Simulation summary

When L12 Ni3Ge ((111) biaxial strain, ε_∥ = -4.5%, ε_⊥ = 0) is calculated with DFT-HSE06, the calculated energy gap is 0.00 eV.
We ran PET-OMat-S (machine-learned potential) on MnFeZnAl3 [I4/mmm] (remark: doubtful: it relaxed to a cell whose proportions differ from the given one's by over 8%) and found that its volume per atom is 13.2 A^3/atom.
We ran rVV10 on GaSF [R3m] and found that its volume per atom is 19.4 A^3/atom.
When YCoIn2 [Cmcm] is calculated with DFT-HSE06, the density of states N(E) averaged over approximately E_F ± 0.4 eV is 0.534 states/eV per atom.
When SrCaNiGa [R3m] is calculated with DFT-PBEsol (remark: without LO-TO splitting), the highest Γ-point phonon frequency is 221 1/cm.
We ran DFT-r2SCAN on BaRh3B2 [P6/mmm] (+1% biaxial strain in the (0001) plane) and found that its perpendicular strain ε_⊥ along the (0001) normal is -0.485 %.
When Ca2SrTi2O7 [I4/mmm] is calculated with DFT-PBEsol, the average electronic part of the relative permittivity is 5.497, the orientationally averaged refractive index in the long-wavelength limit is 2.345, the birefringence (n_e − n_o) is -0.026 and the softest optical mode frequency at q = 0 (negative if unstable) is 23.34 1/cm.
When ordered Ga0.5Al0.5P0.5Sb0.5 [Pmm2] is calculated with DFT-PBEsol, the bulk elastic modulus is 66 GPa.
We ran DFT-r2SCAN on Sc2SeP [R3m] and found that its density of states N(E) averaged over approximately E_F ± 0.2 eV is 0.515 states/eV per atom, its Fermi velocity averaged over the Fermi surface is 3.529 10⁵ m/s, its free-carrier plasma energy averaged over all directions is 3.187 eV, its in-plane Drude plasma frequency is 3.804 eV, its ħω_p,c is 1.238 eV and its orientationally averaged ρλ figure of merit is 19.27 10⁻¹⁶ Ω m².
We ran DFT-r2SCAN on LiGaF4 [Cmmm] and found that its cell length a is 6.286 Å, its lattice constant b is 6.611 Å, its unit-cell edge length c is 2.989 Å, its ρ_calc is 4.082 g/cm^3 and its average nearest-neighbor distance is 1.901 Å.
When Pd2AuIn2 [P3m1] is calculated with DFT-PBEsol, the softest optical mode frequency at q = 0 (negative if unstable) is 69.96 1/cm, the phonon resistivity ρ_ph perpendicular to c at T = 300 K is 8.666 micro-ohm cm, the c-axis resistivity due to electron-phonon scattering at 300 K is 20.72 micro-ohm cm, the λ_e-ph is 0.390 and the mean free path l_e of conduction electrons at 300 K is 10.73 nm.
We ran HSE06+D3(BJ) on 1T-NbSe2 [P-3m1] and found that its density of states N(E) averaged over approximately E_F ± 0.4 eV is 0.432 states/eV per atom.
When LiGaSSe [I2_12_12_1] is calculated with DFT-HSE06, the formation energy per atom is -1.09 eV per atom.
We ran DFT-HSE06 on Ba2RuInO6 [Fm-3m] (remark: not the ground state) and found that its volume per atom is 13.7 A^3/atom. In the lab, Ba2RuInO6 (P-3m1) shows a volume of 14.34 Å³/atom (diffraction).
When Ni2B [I4/mcm] (-1.2% uniaxial strain along [001]) is calculated with AM05, the density of states N(E) averaged over approximately E_F ± 0.2 eV is 0.628 states/eV per atom.
When GeSn4SeTe4 [I4mm] is calculated with DFT-HSE06, the calculated minimum direct band gap is 0.556 eV and the hole effective mass (harmonic mean over directions) is 0.097 m0.